crystal, space group, observed, method, remark, result
PtTiO4, I4_1md, -, HSE06 hybrid DFT, -, calculated min. direct gap 2.36 eV
anti-Ruddlesden–Popper Ca4Bi2O, -, -, HSE06 hybrid DFT, -, calculated min. direct gap 1.74 eV
Ba3ZnO4, Pnma, -, HSE06 hybrid DFT, -, calculated min. direct gap 3.79 eV
Cs4Ca3F10, I4/mmm, -, HSE06 hybrid DFT, -, calculated min. direct gap 8.51 eV
YBi3O6, R-3, -, HSE06 hybrid DFT, -, calculated min. direct gap 3.62 eV; calculated band gap with SOC 3.21 eV
Ag4CdGe2S7, Cc, -, HSE06 hybrid DFT, -, calculated min. direct gap 1.96 eV
MgZn2Te3, Cc, -, HSE06 hybrid DFT, -, calculated min. direct gap 2.53 eV; calculated band gap with SOC 2.23 eV
PbSb2O6-type CaSb2O6, P-31m, "band gap = 5.0 eV (powder, optical)", HSE06 hybrid DFT, -, calculated min. direct gap 5.10 eV; calculated band gap with SOC 4.79 eV
tetragonal GeS2, I-42d, "GeS2 (amorphous): optical gap = 3.07 eV (298 K, Tauc gap)", HSE06 hybrid DFT, -, calculated min. direct gap 3.84 eV; calculated band gap with SOC 3.57 eV
SiPN3, Cc, -, r2SCAN meta-GGA, -, calculated min. direct gap 4.60 eV
BiScS3, Pnma, -, HSE06 hybrid DFT, -, calculated min. direct gap 2.23 eV
Pb18TiSiO22, I4, -, HSE06+D3, -, calculated min. direct gap 2.77 eV; calculated band gap with SOC 2.48 eV; density 9.35 g cm⁻³; energy relative to competing phases 70 meV/atom
SrCa5O6, C2/m, -, HSE06 hybrid DFT, -, calculated min. direct gap 5.48 eV; density 3.70 g cm⁻³; energy relative to competing phases 18 meV/atom
K2ZnGe2O6, C2221, -, HSE06 hybrid DFT, -, calculated min. direct gap 4.80 eV; calculated band gap with SOC 4.80 eV
TmAgTe2, P-3m1, -, HSE06 hybrid DFT, 4f levels left out, calculated min. direct gap 1.89 eV
SrLaMnTaO6, P2_1, -, HSE06 hybrid DFT, -, calculated min. direct gap 4.01 eV
brown phase BaNd2CuO5, -, -, HSE06 hybrid DFT, 4f levels left out, calculated min. direct gap 3.86 eV; calculated band gap with SOC 3.59 eV
Cu2MgSnTe4, I-42m, -, HSE06+D3, -, calculated min. direct gap 1.09 eV; calculated band gap with SOC 0.85 eV; density 5.67 g cm⁻³; energy relative to competing phases 43 meV/atom
DySbTe2Se, R3m, -, HSE06 hybrid DFT, 4f levels left out, calculated min. direct gap 0.58 eV
SrNdCuS3, Pnma, "band gap = 1.94 eV (powder, diffuse reflectance)", HSE06 hybrid DFT, 4f levels left out, calculated min. direct gap 2.11 eV
Ca5Sn2As6, Pbam, -, HSE06 hybrid DFT, -, calculated min. direct gap 0.90 eV; calculated band gap with SOC 0.80 eV
Na7Al2Sb5, P21/m, -, HSE06 hybrid DFT, -, calculated min. direct gap 0.92 eV
KLiTe, P4/nmm, -, HSE06 hybrid DFT, -, calculated min. direct gap 3.28 eV
Bi16O16(CO3)(SO3)7, P1, -, HSE06 hybrid DFT, -, calculated min. direct gap 3.67 eV; calculated band gap with SOC 2.99 eV; density 7.51 g cm⁻³; energy relative to competing phases 69 meV/atom